{"compound": "wulfenite (PbMoO4)", "space_group": "I41/a", "lab value": "C44 26.4 GPa (experiment of Gabrielyan 1975), Poisson's ratio 0.35, longitudinal speed of sound 3.66 km/s, transverse speed of sound 1.899 km/s (298 K, Hill average from single-crystal elastic constants, ultrasonic pulse), Debye temperature 190 K (from elastic constants)", "method": "DFT (PBEsol)", "C44 [GPa]": 26.14, "Γ-point frequency of the computational cell's topmost phonon branch [cm^-1]": 860.3, "polycrystalline Poisson's ratio ν (Hill average)": 0.341, "isotropic aggregate V_P [km s⁻¹]": 3.996, "polycrystalline transverse sound velocity [km s⁻¹]": 1.965, "Debye temperature from elastic constants [K]": 268.2}
{"compound": "Ti₃C₂Ga MAX phase", "method": "PET-OMAD-S (machine-learned potential)", "C44 [GPa]": 117.8, "polycrystalline Poisson's ratio ν (Hill average)": 0.207, "isotropic aggregate V_P [km s⁻¹]": 7.594, "polycrystalline transverse sound velocity [km s⁻¹]": 4.617, "Debye temperature from elastic constants [K]": 659.4}
{"compound": "Ca2 Ga1 N1 Pt1", "space_group": "P4/mmm, no. 123", "method": "PET-OMat-S (machine-learned potential)", "C44 [GPa]": 38.27, "polycrystalline Poisson's ratio ν (Hill average)": 0.344, "isotropic aggregate V_P [km s⁻¹]": 3.824, "polycrystalline transverse sound velocity [km s⁻¹]": 1.864, "Debye temperature from elastic constants [K]": 230.3}
{"compound": "Mg3 Ru1 Sc2", "space_group": "P4/mmm, no. 123", "method": "PET-OMat-S (machine-learned potential)", "C44 [GPa]": 44.92, "polycrystalline Poisson's ratio ν (Hill average)": 0.247, "isotropic aggregate V_P [km s⁻¹]": 5.392, "polycrystalline transverse sound velocity [km s⁻¹]": 3.127, "Debye temperature from elastic constants [K]": 373.3}
{"compound": "Sc2TeSe", "space_group": "P63/mmc", "method": "PET-OMat-S (machine-learned potential)", "C44 [GPa]": 58.14, "polycrystalline Poisson's ratio ν (Hill average)": 0.266, "isotropic aggregate V_P [km s⁻¹]": 4.785, "polycrystalline transverse sound velocity [km s⁻¹]": 2.703, "Debye temperature from elastic constants [K]": 315.8}
{"compound": "Al1 N4 Sc2 Y1", "space_group": "R-3m, no. 166", "method": "PET-OMat-S (machine-learned potential)", "C44 [GPa]": 117.6, "polycrystalline Poisson's ratio ν (Hill average)": 0.242, "isotropic aggregate V_P [km s⁻¹]": 8.596, "polycrystalline transverse sound velocity [km s⁻¹]": 5.015, "Debye temperature from elastic constants [K]": 732.9}
{"compound": "Ge2 In1 Sb1 Se5", "space_group": "R3m, no. 160", "method": "rVV10", "C44 [GPa]": 8.07, "polycrystalline Poisson's ratio ν (Hill average)": 0.344}
{"compound": "Mg1 Ni1 Ru1 Zr1", "space_group": "F-43m, no. 216", "method": "HSE06 hybrid DFT", "C44 [GPa]": 77.82, "polycrystalline Poisson's ratio ν (Hill average)": 0.290, "isotropic aggregate V_P [km s⁻¹]": 5.775, "polycrystalline transverse sound velocity [km s⁻¹]": 3.141, "Debye temperature from elastic constants [K]": 419.4}
{"compound": "Au3 Ti2", "space_group": "P4/nmm, no. 129", "method": "MACE-MPA-0 (machine-learned potential)", "C44 [GPa]": 76.69, "polycrystalline Poisson's ratio ν (Hill average)": 0.338}
{"compound": "Mn2Hg2STe3", "space_group": "R3m", "method": "MACE-MPA-0 (machine-learned potential)", "C44 [GPa]": 9.80, "polycrystalline Poisson's ratio ν (Hill average)": 0.366, "isotropic aggregate V_P [km s⁻¹]": 3.040, "polycrystalline transverse sound velocity [km s⁻¹]": 1.396, "Debye temperature from elastic constants [K]": 146.8}
{"compound": "La4Ga2O", "space_group": "I4/mmm", "method": "SevenNet-0 (machine-learned potential)", "C44 [GPa]": 4.30, "polycrystalline Poisson's ratio ν (Hill average)": 0.408, "isotropic aggregate V_P [km s⁻¹]": 3.599, "polycrystalline transverse sound velocity [km s⁻¹]": 1.420, "Debye temperature from elastic constants [K]": 158.0}
{"compound": "ordered Ca₂Sb₀.₅As₀.₅", "space_group": "P4/mmm, no. 123", "method": "PET-OMat-S (machine-learned potential)", "C44 [GPa]": 18.19, "polycrystalline Poisson's ratio ν (Hill average)": 0.239, "isotropic aggregate V_P [km s⁻¹]": 4.587, "polycrystalline transverse sound velocity [km s⁻¹]": 2.686, "Debye temperature from elastic constants [K]": 281.6}
{"compound": "ordered Sc₀.₅Ga₀.₂₅Al₀.₂₅N", "space_group": "I-4, no. 82", "method": "MACE-MPA-0 (machine-learned potential)", "C44 [GPa]": 76.95, "polycrystalline Poisson's ratio ν (Hill average)": 0.342, "isotropic aggregate V_P [km s⁻¹]": 7.186, "polycrystalline transverse sound velocity [km s⁻¹]": 3.519, "Debye temperature from elastic constants [K]": 502.8}
{"compound": "O8 Sn1 Sr6", "space_group": "Fm-3m, no. 225", "method": "DFT (PBEsol)", "C44 [GPa]": 50.38, "polycrystalline Poisson's ratio ν (Hill average)": 0.252, "isotropic aggregate V_P [km s⁻¹]": 5.715, "polycrystalline transverse sound velocity [km s⁻¹]": 3.291, "Debye temperature from elastic constants [K]": 422.8}
{"compound": "S1 Ti3", "space_group": "R-3c, no. 167", "method": "MACE-MPA-0 (machine-learned potential)", "C44 [GPa]": 23.36, "polycrystalline Poisson's ratio ν (Hill average)": 0.377, "isotropic aggregate V_P [km s⁻¹]": 6.058, "polycrystalline transverse sound velocity [km s⁻¹]": 2.693, "Debye temperature from elastic constants [K]": 353.4}
{"compound": "C2 Hf1 W2", "space_group": "R-3m, no. 166", "method": "PET-MAD-S 1.6 (machine-learned potential)", "C44 [GPa]": 172.2, "polycrystalline Poisson's ratio ν (Hill average)": 0.278, "isotropic aggregate V_P [km s⁻¹]": 5.487, "polycrystalline transverse sound velocity [km s⁻¹]": 3.041, "Debye temperature from elastic constants [K]": 436.8}
{"compound": "Cu1 Mo1 Ti1 V1", "space_group": "F-43m, no. 216", "method": "SG4", "C44 [GPa]": 73.08, "direction-averaged Drude plasma frequency [eV]": 4.196, "bulk resistivity × MFP, directional mean [10⁻¹⁶ Ω m²]": 8.010, "polycrystalline Poisson's ratio ν (Hill average)": 0.361, "isotropic aggregate V_P [km s⁻¹]": 5.846, "polycrystalline transverse sound velocity [km s⁻¹]": 2.725}
{"compound": "Au1 P1 Sr2", "space_group": "Fm-3m, no. 225", "method": "PBEsol+D3", "C44 [GPa]": 25.99, "polycrystalline Poisson's ratio ν (Hill average)": 0.248, "isotropic aggregate V_P [km s⁻¹]": 3.800, "polycrystalline transverse sound velocity [km s⁻¹]": 2.200, "Debye temperature from elastic constants [K]": 248.7}
{"compound": "Cd2 Ga2 S5", "space_group": "P-3m1, no. 164", "method": "rVV10", "C44 [GPa]": 14.41, "polycrystalline Poisson's ratio ν (Hill average)": 0.306}
{"compound": "Lu2 S2 Te1", "space_group": "P-3m1, no. 164", "method": "PET-OMat-S (machine-learned potential)", "C44 [GPa]": 36.56, "polycrystalline Poisson's ratio ν (Hill average)": 0.352, "isotropic aggregate V_P [km s⁻¹]": 3.673, "polycrystalline transverse sound velocity [km s⁻¹]": 1.755, "Debye temperature from elastic constants [K]": 200.1}
{"compound": "Bi1 Na1 Se2", "space_group": "R3m, no. 160", "method": "PET-OMAD-S (machine-learned potential)", "C44 [GPa]": 9.30, "polycrystalline Poisson's ratio ν (Hill average)": 0.309, "isotropic aggregate V_P [km s⁻¹]": 2.999, "polycrystalline transverse sound velocity [km s⁻¹]": 1.576, "Debye temperature from elastic constants [K]": 175.0}
{"compound": "Al1 Ni1 P1", "space_group": "P4/nmm, no. 129", "method": "PET-OMat-S (machine-learned potential)", "C44 [GPa]": 40.30, "polycrystalline Poisson's ratio ν (Hill average)": 0.351, "isotropic aggregate V_P [km s⁻¹]": 5.909, "polycrystalline transverse sound velocity [km s⁻¹]": 2.831, "Debye temperature from elastic constants [K]": 400.7}
{"compound": "Hf2 Ru1 Zr1", "space_group": "P4mm, no. 99", "method": "PET-OMAD-S (machine-learned potential)", "C44 [GPa]": 61.47, "polycrystalline Poisson's ratio ν (Hill average)": 0.298, "isotropic aggregate V_P [km s⁻¹]": 4.024, "polycrystalline transverse sound velocity [km s⁻¹]": 2.158, "Debye temperature from elastic constants [K]": 268.3}
{"compound": "Co1 Nb1 Si1", "space_group": "F-43m, no. 216", "method": "BEEF-vdW", "C44 [GPa]": 105.9, "polycrystalline Poisson's ratio ν (Hill average)": 0.267, "isotropic aggregate V_P [km s⁻¹]": 7.010, "polycrystalline transverse sound velocity [km s⁻¹]": 3.952, "Debye temperature from elastic constants [K]": 532.2}